DFT results

Ni2MnFe (space group Pmmm), 3 + 3 superlattice by r2SCAN-L => magnetic moment 1.7 μB per atom
M'-type GdTaO4 by DFT-r2SCAN => magnetic moment 1.2 μB per atom; vs observed: GdTaO4 (C2/c): saturation moment per atom = 1.147 μB (powder, saturating magnetisation at 2 K and 9 T)
TiAu2 (space group #139) by DFT-PBEsol => magnetic moment 0.1 μB per atom
WPt2Co (space group #40) by DFT-HSE06 => magnetic moment 0.5 μB per atom
hexagonal Gd2O3 (space group #164) by r2SCAN+SOC => magnetic moment 2.8 μB per atom
Ti5Cr (space group #189) by DFT (LDA) => magnetic moment 0.3 μB per atom
IrCo3 (space group #44) by r2SCAN+rVV10 => magnetic moment 1.5 μB per atom
USbTe (space group P4/nmm) by AM05 => magnetic moment 0.8 μB per atom; vs observed: saturation moment per atom = 0.6433 μB (2 K, vibrating-sample magnetometry)
NbFeNi2 (space group #123) by DFT-PBEsol => magnetic moment 0.2 μB per atom
TiNbCo4 (space group #216), 1 + 1 superlattice by DFT-PBEsol => magnetic moment 0.2 μB per atom
Fe2GaGe (space group #225) by WC => magnetic moment 0.0 μB per atom
Fe3Ni3C2 (space group P321), 1 + 1 superlattice by DFT-PBEsol => magnetic moment 0.7 μB per atom
VFe2NiPt (space group #13), 2 + 2 superlattice by vdW-DF2 (remark: doubtful) => magnetic moment 0.8 μB per atom
MoWIr2Co4 (space group #8), 2 + 2 superlattice by DFT-PBEsol => magnetic moment 0.2 μB per atom
VSnO4 (space group #113), 2 + 2 superlattice by DFT-r2SCAN => magnetic moment 0.2 μB per atom
Ti2AgAu (space group #25), 3 + 3 superlattice by v2-sregTM => magnetic moment 0.5 μB per atom